Calculated properties

We ran PBEsol on the (100) face of monoclinic Te2Se (C2) (14.4 Å thick layer) and found that its E_vac − E_CBM is 4.2 eV.
When the (11-20) surface of CdZnTe2 (R3m) (9.0 Å film) is calculated with PBEsol+D3(BJ), the E_vac − E_CBM is 3.9 eV.
We ran HSE06@PBE on the (100) face of tetragonal GaAlP2 (P-4m2) (9.6 Å thick layer) and found that its E_vac − E_CBM is 4.4 eV.
When the (100) face of tetragonal In3Ga2P5 (I-4m2) (8.2 Å thick layer) is calculated with PBE, the E_vac − E_CBM is 3.9 eV.
When the (100) face of tetragonal In3P2Sb (I-4m2) (6.5 Å thick layer) is calculated with LDA, the E_vac − E_CBM is 4.8 eV.
We ran LDA on a freestanding sheet of rhombohedral WSTe (R3m) (1 ML) (remark: doubtful) and found that its E_vac − E_CBM is 4.8 eV.
We ran HSE06@PBE on the (110) face of zinc-blende ZnS (3.9 Å thick layer) and found that its E_vac − E_CBM is 2.9 eV. Experiment gives it an electron affinity of 3.8 eV ((110) face, photoemission ionisation energy minus band gap).
When the (010) face of orthorhombic K2AgTaS4 (Fddd) (16.9 Å thick layer) is calculated with LAK, the E_vac − E_CBM is 3.1 eV.
When a sheet of PbBr2 (R-3m) (2 layers) is calculated with PBE, the E_vac − E_CBM is 4.4 eV.
We ran PBEsol on the (110) face of tetragonal MgSnS2 (P4/mmm) (11.2 Å thick layer) and found that its E_vac − E_CBM is 3.4 eV.
When the (001) face of γ-SnF2 (6.1 Å thick layer) is calculated with PBEsol, the E_vac − E_CBM is 3.0 eV.
When the (100) face of orthorhombic LiC (Immm) (9.1 Å thick layer) is calculated with optB88-vdW, the E_vac − E_CBM is 2.7 eV.
We ran r²SCAN on the (010) face of orthorhombic In3Ga2P3As2 (Imm2) (8.1 Å thick layer) and found that its E_vac − E_CBM is 4.0 eV.
We ran r²SCAN on the (11-20) face of hexagonal CdZnPF (P-6m2) (8.1 Å thick layer) and found that its E_vac − E_CBM is 3.8 eV.
We ran PBE on the (110) face of lime (CaO) (5.1 Å thick layer) and found that its E_vac − E_CBM is 1.9 eV. Measurements on CaO (Fm-3m) find an electron affinity of 0.8 eV (approximate).
We ran r²SCAN on the (100) face of orthorhombic Zn5S2Se2Te (Imm2) (8.0 Å thick layer) and found that its E_vac − E_CBM is 3.5 eV.
We ran r2SCAN+D3(BJ) on a freestanding sheet of monoclinic InGaSe2 (Cm) (1 ML) (remark: doubtful) and found that its E_vac − E_CBM is 3.5 eV.
We ran PBE+D3(BJ) on a freestanding sheet of monoclinic BiSbTe3 (C2/m) (2L) and found that its E_vac − E_CBM is 4.3 eV.
When the (111) surface of Cs2TeI6 (Fm-3m) (13.4 Å film) is calculated with LDA, the E_vac − E_CBM is 4.5 eV.
When the (11-20) face of rhombohedral In3Ga2As3Sb2 (R3m) (4.4 Å thick layer) is calculated with PBE, the E_vac − E_CBM is 3.7 eV.
When the (100) face of t-ZrO2 (3.6 Å thick layer) is calculated with HSE06@PBE, the E_vac − E_CBM is 1.9 eV. In experiments on ZrO2 (phase not stated), the electron affinity is 2.5 eV.
We ran HSE06@PBE on a freestanding sheet of tetragonal PbSnO2 (P4mm) (3L) (remark: doubtful) and found that its E_vac − E_CBM is 5.1 eV.
When a sheet of Ga2TeSe (Cm) (1 layer) is calculated with PBE+D3(BJ) (remark: doubtful), the E_vac − E_CBM is 3.8 eV.
When a freestanding sheet of monoclinic Sn4SSe2Te (Pm) (1 ML) is calculated with RPBE (remark: doubtful), the E_vac − E_CBM is 3.4 eV.